DFT results

Calculations on rutile TiO2 (space group P42/mnm) with HSE06 yield a theoretical smallest direct gap of 3.399 eV. In experiments on it, the smallest direct gap is 3.2 eV (rutile).
Calculations on B2NP (11-20) (space group R3m) (8.7 Å thick film) with LDA (remark: doubtful: the gap is so narrow that the bands may be crossed or inverted) yield a theoretical smallest direct gap of 0.846 eV.
Calculations on a 2D form of W2Se3S (space group Cm) (2-layer) with RPBE yield a theoretical smallest direct gap of 1.317 eV.
Calculations on Sr2HfO4 (space group Pbam) with AM05 yield a theoretical smallest direct gap of 3.445 eV.
With HSE06, we obtain for a 2D form of Sb2Te3 (antimony(III) telluride) (space group R-3m) (1 monolayer) a theoretical smallest direct gap of 1.275 eV.
With HSE06@PBE, we obtain for the (010) surface of Au2O3 (auric oxide) (space group Fdd2) (9.6 Å thick film) (remark: doubtful: the step to a band edge, which was taken from another method's bands, may not hold here) a theoretical smallest direct gap of 1.205 eV.
Calculations on Cd4S3Se (010) (space group Cm) (4.2 Å thick film) with LDA yield a theoretical smallest direct gap of 2.179 eV.
With HSE06, we obtain for a 2D form of PbSnO2 (space group P4mm) (3-layer) a theoretical smallest direct gap of 0.330 eV.
Calculations on the (010) surface of Ge2Sb2Te5 (GST-225) (space group Cm) (6.0 Å thick film) with HSE06 yield a theoretical smallest direct gap of 1.047 eV. Measurements on bulk Ge2Sb2Te5 (alloy, P-3m1) find an optical gap of 0.5 eV (optical absorption edge).
With GLLB-SC, we obtain for the (110) surface of hawleyite (cadmium sulphide) (10.5 Å thick film) a theoretical smallest direct gap of 2.928 eV. In experiments on bulk CdS (sphalerite, F-43m), the band gap is 2.42 eV (298 K).
With HSE06@PBE, we obtain for Mg2SSe (space group P4/mmm) a theoretical smallest direct gap of 3.241 eV.
Calculations on Na2Li2TeSe (space group R3m) with PBE yield a theoretical smallest direct gap of 2.213 eV.
Calculations on a sheet of WMoO6 (space group Pmn21) (1 layer) with LDA yield a theoretical smallest direct gap of 2.150 eV.
With HSE06@PBE, we obtain for Ga3AlP2As2 (010) (space group Cm) (7.9 Å thick film) a theoretical smallest direct gap of 2.251 eV.
Calculations on a 2D form of Sb2S3 (antimony sulfide) (space group Pnma) (2-layer) with PBE yield a theoretical smallest direct gap of 1.306 eV. Measurements on bulk Sb2S3 (Pnma) find a smallest direct gap of 1.72 eV (single crystal, optical absorption).
Calculations on Li4NF (001) (space group I41/a) (7.4 Å thick film) with PBEsol+D3 yield a theoretical smallest direct gap of 1.308 eV.
Calculations on LiBiSeTe (100) (space group Pmn21) (4.4 Å thick film) with PBEsol yield a theoretical smallest direct gap of 1.218 eV.
Calculations on KLiAu2S2 (010) (space group Amm2) (11.7 Å thick film) with PBE (remark: doubtful: the cells may differ in a second way, such as a distortion that only some of them made, so their differences needn't come from the stated change) yield a theoretical smallest direct gap of 1.822 eV.
Calculations on MgHg2Te3 (space group I-4m2) with r2SCAN+rVV10 yield a theoretical smallest direct gap of 0.452 eV.
Calculations on a sheet of WMoO4 (space group Cm) (5 layers) with HSEsol yield a theoretical smallest direct gap of 2.200 eV.
With HSE06@PBE, we obtain for a sheet of SnPt2S2Se4 (space group C2) (1 layer) a theoretical smallest direct gap of 2.513 eV.
Calculations on tetragonal barium peroxide with r2SCAN+rVV10 yield a theoretical smallest direct gap of 2.601 eV.
Calculations on MgZn2Te3 (11-20) (space group P3m1) (6.5 Å thick film) with PBE yield a theoretical smallest direct gap of 2.086 eV.
Calculations on a 2D form of In2SeS (space group R3m) (1 monolayer) with HSE06 yield a theoretical smallest direct gap of 2.638 eV.
Calculations on a (10-10) surface slab of MgO (magnesia) (thickness ≈ 12 Å, Zn substituted for the outermost Mg) with HSE06+D4 yield a theoretical smallest direct gap of 4.154 eV.
Calculations on cubic magnesium germanide (111) (11.0 Å thick film) with WC yield a theoretical smallest direct gap of 0.792 eV. Experiment gives bulk Mg2Ge (fluorite, Fm-3m) a smallest direct gap of 1.6 eV (Γ15 to Γ1 transition, from optical spectra).
Calculations on NaTaO3 (sodium tantalum oxide) (space group R3c) with rev-vdW-DF2 yield a theoretical smallest direct gap of 2.836 eV. In the lab, NaTaO3 (orthorhombic perovskite, Pnma) shows a band gap of 4.0 eV.
With r2SCAN+D3(BJ), we obtain for MgZnO2 (space group C2/m) a theoretical smallest direct gap of 3.236 eV. When MgZnO2 (alloy, P63mc) is measured, the band gap is 4.5 eV (film).
Calculations on a sheet of HfZrSSe3 (space group Pm) (2 layers) with PBE+D3(BJ) yield a theoretical smallest direct gap of 0.452 eV.
With r2SCAN, we obtain for a 2D form of HfS3 (hafnium trisulfide) (space group P21/m) (2-layer) a theoretical smallest direct gap of 1.481 eV. As measured, HfS3 (monoclinic ZrSe3-type, P21/m) has a smallest direct gap of 2.3 eV (nanostructure, UV-vis-NIR absorption).
Calculations on a 2D form of InTe (indium monotelluride) (space group R3m) (1 monolayer) with PBE0@PBE yield a theoretical smallest direct gap of 2.930 eV. In the lab, InTe (P63/mmc) shows a band gap of 2.1 eV (film, 1 layer, scanning tunnelling spectroscopy).
Calculations on a 2D form of H4CdZnO4 (space group P2/m) (1 monolayer) with r2SCAN+D3(BJ) yield a theoretical smallest direct gap of 2.849 eV.